Calculated properties

According to vdW-DF-C09, SnCdSe2 in P-4m2 has an atomic volume of 32.7 A^3/atom.
According to BEEF-vdW, NaSr2InI2Br4 in P1 (at 1 GPa) has an atomic volume of 39.3 A^3/atom.
According to SG4, Bi2GeO5 in Cmc21 has a calculated min. direct gap of 2.549 eV. When Bi2GeO5 (orthorhombic, Cmc21) is measured, the optical gap is 3.35 eV (powder, nanostructure, from absorption edge near 370 nm, nanosheet microflowers, UV-vis diffuse reflectance).
According to OFR2, Au2In in Fd-3m has a formation energy from the elements of -0.05 eV/atom.
At the rVV10 level, Sn3GeS4 in Pm (on the lattice of Sn3GeSe4) shows a calculated electronic band gap of 1.28 eV. Experiment gives Ge0.25Sn0.75S (Pnma) a band gap of 1.27 eV (nanostructure, diffuse reflectance).
At the HISS level, Cd2HgSTe2 in Imm2 shows a calculated min. direct gap of 1.197 eV.
At the DFT-r2SCAN level, HfTi3Mo2Pt2 in I4mm shows an electronic density of states near the Fermi level (within about 0.4 eV) of 0.649 states/eV per atom, a maximum phonon frequency at Γ (simulation cell) of 298.1 cm-1 and an enthalpy of mixing ΔH_mix from the P4/mmm end members Hf2MoPt and Ti2MoPt of 17.35 meV atom⁻¹.
According to DFT-PBEsol, Li2Be2PAs in P-6m2 has a static refractive index n(0) averaged over directions of 3.345.
At the DFT-PBEsol level, MnNi2Al3 in P4/mmm shows a net spin moment of 0.34 μB per atom.
At the r²SCAN+D4 level, BeCdSe2 in P-4m2 (remark: without LO-TO splitting) shows a maximum zone-center phonon frequency (no LO-TO splitting) of 493 cm-1.
At the DFT-r2SCAN level, NiPt3Al8 in Pm-3m shows an electronic density of states near the Fermi level (within about 0.4 eV) of 0.393 states/eV per atom.
At the HLE17 level, Ba2SrAl2As4 in C2/m (remark: doubtful) shows an orientationally averaged effective hole mass (harmonic average) of 0.701 m₀.
At the DFT-HSE06 level, SrPt2Al9 in P6/mmm (on the lattice of SrCo2Al9) shows a calculated electronic band gap of 0.00 eV.
At the DFT-HSE06 level, LaTlSTe in R3m shows an atomic volume of 34.0 A^3/atom.
According to DFT-PBEsol, LaLuAg2Cu2Zn6 in Imm2 has an atomic volume of 16.8 A^3/atom.
At the vdW-DF3-opt2 level, ordered AgI0.5Cl0.5 in P4/mmm (remark: doubtful: the cell and its end members may not have kept one structure) shows an enthalpy of mixing ΔH_mix from the Fm-3m end members AgCl and AgI of 22.17 meV atom⁻¹.
At the DFT-HSE06 level, Mn3Pb in P63/mmc shows a net spin moment of 3.24 μB per atom.
At the DFT-r2SCAN level, PdAuAgIn in P42/mmc shows an a-axis lattice constant of 4.163 angstrom, a c lattice constant of 8.032 angstrom, a D_calc of 12.55 g/cm³ and a ⟨d_NN⟩ of 2.892 angstrom.
At the GFN1-xTB (tight binding) level, ordered Sn0.5Si0.125Ge0.375 in Cm (+1% uniaxial strain along [001], other dimensions held) shows a lowest ω_opt(Γ) (< 0 if imaginary) of 21.22 cm-1.
At the DFT-HSE06 level, Ga6AlAsSb6 in Imm2 (-1% uniaxial strain along [100]) shows a distance from Al to its farthest first-shell neighbor of 2.670 angstrom and an avg. transverse strain ε_T of 0.222 %.
At the DFT-HSE06 level, silver aluminum ditelluride (AgAlTe2) in P42/m shows a formation energy from the elements of -0.43 eV/atom.
According to DFT-r2SCAN, ScAgSe2 in P3m1 has a calculated min. direct gap of 1.812 eV.
At the SevenNet-0 (machine-learned potential) level, NbTaV in Imma shows an atomic volume of 17.1 A^3/atom.
According to DFT-PBEsol, CuZn2GaTe4 in I-42m (+1.6% biaxial strain in the (100) plane, other dimensions held) has a strain energy per atom of 4.908 meV atom⁻¹ and an average of the two in-plane principal stresses (tension taken as positive) of 1.736 GPa.
At the MGGAC level, Sr3In4O9 in R32 (remark: doubtful) shows an orientationally averaged effective hole mass (harmonic average) of 1.962 m₀.
At the DFT-PBEsol level, TiPd2In in Fm-3m shows an electronic density of states near the Fermi level (within about 0.2 eV) of 0.829 states/eV per atom, a Fermi velocity averaged over the Fermi surface of 2.975 10⁵ m/s, a VRH shear modulus G of 30.92 GPa, a VRH Young's modulus of 87.25 GPa, an elastic constant C11 of 173.4 GPa and an elastic constant C12 of 158.0 GPa.
At the DFT-PBEsol level, Ni2CuGa in P4/mmm (+4.5% shear strain between [110] and [001]) (remark: doubtful) shows a Fermi velocity averaged over the Fermi surface of 3.799 10⁵ m/s.
According to DFT-r2SCAN, TiPtPd2 in P4/mmm has a VRH shear modulus G of 106.5 GPa, a VRH Young's modulus of 275.1 GPa, an elastic constant C11 of 324.5 GPa, an elastic constant C12 of 177.3 GPa, an elastic constant C13 of 161.3 GPa and an elastic constant C33 of 327.1 GPa.
According to r²SCAN+D3(BJ), YIn in Pm-3m (on the lattice of YAg) has an electronic density of states near the Fermi level (within about 0.2 eV) of 0.347 states/eV per atom, a Fermi velocity averaged over the Fermi surface of 4.053 10⁵ m/s, an isotropically averaged Drude plasma energy of 3.162 eV and a ρ × λ (directional average) of 31.95 10⁻¹⁶ Ω m².
At the PET-OMAD-S+D3(BJ) (machine-learned potential) level, Ag2HfCl6 in P-31m shows an incompressibility of 22 GPa.
According to DSH, CsLaTe2 in R3m has a calculated electronic band gap of 2.84 eV.
At the DFT-PBEsol level, CaWF6 in Fm-3m shows a VRH shear modulus G of 22.47 GPa, a VRH Young's modulus of 60.13 GPa, an elastic constant C11 of 161.4 GPa, an elastic constant C12 of 12.04 GPa, an elastic constant C44 of 6.95 GPa and a Poisson's ratio (Hill) of 0.338.